Calculations on KYOS (space group Pmm2) with PBEsol yield a V/N of 26 Å³ per atom.

Calculations on beta-Ag2Te (space group P21/c) (+0.8% biaxial strain in the (010) plane) with PBEsol (remark: doubtful) yield a density of states N(E) averaged over approximately E<sub>F</sub> ± 0.4 eV of 0.092 states/eV per atom.

With GW (G0W0 from LDA), we obtain for wurtzite MgO (space group P6<sub>3</sub>mc) a calculated electronic band gap of 6.0 eV. When MgO (Fm-3m) is measured, the band gap is 7.8 eV (direct).

With r2SCAN, we obtain for monoclinic MgCd<sub>2</sub>Zn<sub>3</sub>O<sub>6</sub> (space group Cm) (at 10 GPa) a V/N of 12 Å³ per atom.

Calculations on orthorhombic Sc<sub>4</sub>InN<sub>5</sub> (space group Immm) (+1.2% uniaxial strain along [001]) with LDA yield an orientationally averaged effective hole mass (harmonic average) of 0.459 m_0, an E<sub>strain</sub> of 1.641 meV per atom and a uniaxial stress (+ tensile, − compressive) of 4.262 GPa.

With PBE, we obtain for hexagonal Mo<sub>2</sub>CoNiP<sub>2</sub> (space group P-62m) (at 4.5 GPa) a ΔV/V<sub>0</sub> of -1.742 %.

With RPBE, we obtain for trigonal Zn<sub>4</sub>SeTe<sub>3</sub> (space group P3m1) an orientationally averaged effective hole mass (harmonic average) of 0.213 m_0.

With PBE0, we obtain for anti-CdCl2-type Cs<sub>2</sub>O (space group R-3m) a calculated electronic band gap of 2.7 eV. When it is measured, the band gap is 2.0 eV.

Calculations on tetragonal MgLaLuO<sub>4</sub> (space group I4mm) with MS2 yield a V/N of 12 Å³ per atom.

Calculations on hexagonal V<sub>2</sub>TaMoS<sub>8</sub> (space group P-6m2) (+2.25% biaxial strain in the (0001) plane) with PBE+D3(BJ) yield an out-of-plane strain normal to (0001) of -1.059 %.

With TPSS, we obtain for hexagonal K<sub>3</sub>P (space group P6<sub>3</sub>/mmc) (+5.4% shear strain between [1-100] and [0001]) a calculated lowest direct bandgap of 0.387 eV.

With SevenNet-0 (machine-learned potential), we obtain for cubic CoSe (space group Fm-3m) (at 3 GPa) a V/N of 15 Å³ per atom. When CoSe (P63/mmc) at ambient pressure is measured, the volume is 15.12 Å³/atom (diffraction).

Calculations on Cu3Au-type VPt<sub>3</sub> (-0.5% biaxial strain in the (111) plane) with r2SCAN (remark: doubtful) yield a Fermi-surface average of v<sub>F</sub> of 3.122 10⁵ m/s.

With PET-OMat-S (machine-learned potential), we obtain for tetragonal GeP<sub>2</sub>Te<sub>4</sub> (space group I-4m2) a softest optical mode frequency at q = 0 (negative if unstable) of -150.6 cm⁻¹.

Calculations on orthorhombic Ag<sub>3</sub>Ni<sub>3</sub>Sn<sub>2</sub> (space group Pmm2) with PET-OMat-S (machine-learned potential) (remark: without LO-TO splitting) yield a highest optical phonon frequency at Γ of 201 cm⁻¹.

Calculations on hexagonal Ge<sub>3</sub>Si<sub>3</sub>N<sub>8</sub> (space group P-6) (+1% uniaxial strain along [0001]) with PBE+D3(BJ) yield an orientationally averaged effective hole mass (harmonic average) of 1.298 m_0.

Calculations on rhombohedral HfSiC<sub>2</sub> (space group R3m) with PET-OMat-S (machine-learned potential) (remark: without LO-TO splitting) yield a highest optical phonon frequency at Γ of 763 cm⁻¹.

With r2SCAN, we obtain for HfNbTi2O8 (space group Pmmm) (at 4 GPa) a density of states N(E) averaged over approximately E<sub>F</sub> ± 0.4 eV of 0.372 states/eV per atom.

Calculations on monoclinic BaPd<sub>2</sub>As<sub>2</sub> (space group C2/m) with PBE yield a density of states N(E) averaged over approximately E<sub>F</sub> ± 0.2 eV of 0.478 states/eV per atom.

With r2SCAN, we obtain for NaBeSb (space group P63/mmc) (-2.4% biaxial strain in the (0001) plane) (remark: without LO-TO splitting) a highest optical phonon frequency at Γ of 588 cm⁻¹.

With SevenNet-0+D3(BJ) (machine-learned potential), we obtain for 6H-ZnSe (started as P63mc) a second-order elastic constant C<sub>44</sub> of 19.44 GPa, a total energy per atom referenced to the wurtzite (B4) structure of -2.67 meV per atom, a VRH Poisson's ratio of 0.345, a v<sub>L</sub> (polycrystal) of 4.243 km/s, a transverse elastic wave velocity in the polycrystal of 2.065 km/s and a Debye temperature from elastic wave velocities of 243.8 K. In experiments on ZnSe (F-43m), the longitudinal speed of sound is 4.58 km/s, the transverse speed of sound is 2.46 km/s and the Debye temperature is 271 K. In experiments on ZnSe (zinc blende, F-43m), the Poisson's ratio is 0.28.

With PBEsol, we obtain for Pb2P2S7 (space group C2) (+1% uniaxial strain along [001]) a unit-cell parameter a of 11.73 angstrom, a b lattice parameter of 6.102 angstrom, a unit cell dimension c of 7.677 angstrom, a ρ of 4.430 g cm⁻³, a ⟨d<sub>NN</sub>⟩ of 2.185 angstrom and a shortest bond length from P to its first coordination sphere of 1.995 angstrom.

Calculations on orthorhombic NbOSe (space group Cmmm) with PBE yield a V/N of 17 Å³ per atom.

Calculations on thorutite (ThTi<sub>2</sub>O<sub>6</sub>) with r2SCAN yield a unit-cell parameter a of 9.851 angstrom, a b lattice parameter of 3.822 angstrom, a unit cell dimension c of 7.050 angstrom, a ρ of 6.066 g cm⁻³, a ⟨d<sub>NN</sub>⟩ of 1.937 angstrom and a conventional unit cell angle β of 119.1 deg. Experiment gives ThTi2O6 (C2/m) a = 9.822, b = 3.824, c = 7.036 Å (on the paper's own axes) and a density of 6.08 g/cm³ (β, brannerite, single crystal, from lattice constants, X-ray).